Simulation summary

tetragonal AlFrGe (space group P4/nmm, no. 129), (101) facet, d_slab = 7.9 Å by TASK → work function 1.36 eV
Ag2GaS3 (space group Cc), (010) surface, 12.0 Å film by r²SCAN-L → theoretical energy gap 0.00 eV
tetragonal ordered Ga₀.₅Al₀.₅Sb (space group I-42d, no. 122) by BLYP → theoretical min. direct gap 0.641 eV
Sn4C2AsSe (space group Amm2) by HSE12 → density of states within about 0.4 eV of the Fermi energy 0.215 states/eV per atom
I₂Zr, neutral vacancy on the zirconium sublattice (VZr) in a sheet, 36-atom cell, I-rich growth conditions by r2SCAN meta-GGA (remark: doubtful: it includes the strain energy of another functional's geometry) → ΔEf -2.31 eV
monoclinic Cu₂S₄SnZn (space group C2, no. 5) by PET-MAD-S 1.6 (machine-learned potential) → V/N 19.9 A^3/atom [expt.: Cu2S4SnZn (I-4): volume 20.02 Å³/atom (293 K, diffraction)]
hexagonal BiCu₃Sn₂ (space group P6₃/mmc, no. 194), antimony on the tin site (SbSn), 1 in every 12 substituted by GGA-PBEsol → substitution energy 0.07 eV
monoclinic IrLa₂O₆Zn (space group P2₁/c, no. 14), (010) facet, d_slab = 11.5 Å by r²SCAN+D3(BJ) → net spin moment 0.10 μB/atom
tetragonal Ba₃O₅Si (space group I4/mcm, no. 140), cadmium on the silicon site (CdSi), 1 in every 4 substituted by HSE06 hybrid DFT → substitution energy 11.09 eV
AgCu3 (space group R-3m) by EAM (force field) → lowest Γ-point phonon frequency excluding acoustic modes (imaginary reported as negative) 36.87 cm-1
alpha″-Fe₈N by r2SCAN meta-GGA → net spin moment 2.28 μB/atom [expt.: saturation moment per atom 2.49 μB (α″, at unit-cell volume 205.8 A3)]
orthorhombic ordered Mg₀.₅Zn₀.₅O (space group Cmmm, no. 65), chlorine on the oxygen site (ClO) (site 3 of 4), 1 in every 12 substituted by SevenNet-0 (machine-learned potential) → substitution energy 3.96 eV
GeSe, two-dimensional structure by r2SCAN meta-GGA → a 3.633 angstrom, geometric thickness (center to center of the outermost atoms) 1.425 angstrom
monoclinic Al₆Co₂Ni₃Pt (space group P2/m, no. 10), (100) facet, d_slab = 6.1 Å by HSE06 hybrid DFT (remark: doubtful: it includes the strain energy of another functional's geometry) → γ_surf 1.88 J/m^2
tetragonal NbSn₂ (space group I4/mmm, no. 139), (100) facet, d_slab = 5.4 Å by HSEsol (remark: doubtful: it includes the strain energy of another functional's geometry) → γ_surf 1.50 J/m^2
orthorhombic AsGa₂InN₂ (space group Imm2, no. 44), (010) facet, d_slab = 5.4 Å by r2SCAN meta-GGA → γ_surf 1.02 J/m^2
hexagonal C₂MoSc (space group P6₃/mmc, no. 194) by r2SCAN meta-GGA → a 3.124 angstrom, c 10.49 angstrom, mass density 6.181 g/cm3, mean nearest-neighbour distance 2.201 angstrom, shortest nearest-neighbor distance 2.171 angstrom
Ba2NiPd3P8 (space group P-4m2) by HSE06 hybrid DFT → theoretical energy gap 0.00 eV
tetragonal BeGeTe₄Tl₂ (space group I-42m, no. 121), (001) facet, d_slab = 13.1 Å by r²SCAN+SOC (remark: doubtful: it includes the strain energy of another functional's geometry) → γ_surf 0.51 J/m^2
monoclinic ordered Cd₀.₅Zn₀.₅S (space group Cm, no. 8) by GGA-PBEsol → theoretical min. direct gap 1.383 eV
cubic Ni₄RhTa (space group F-43m, no. 216) by HSE06 hybrid DFT → B0 257 GPa
tetragonal N₅Nb₄ (space group I4/m, no. 87), (100) facet, d_slab = 6.8 Å by PET-OMAD-S (machine-learned potential) → γ_surf 1.86 J/m^2
monoclinic AlGa₂Hf₃NiRh₂ (space group Cm, no. 8), neutral vacancy on the hafnium sublattice (VHf) (site 2 of 2), 27 atoms/cell by r2SCAN meta-GGA → average outward breathing displacement of the defect's nearest neighbours -0.061 angstrom, largest atomic shift in the host crystal 0.290 angstrom
trigonal F₆FeLiRa (space group P312, no. 149), (11-20) facet, d_slab = 5.3 Å by r2SCAN meta-GGA → largest atomic spin magnetic moment 4.089 μ_B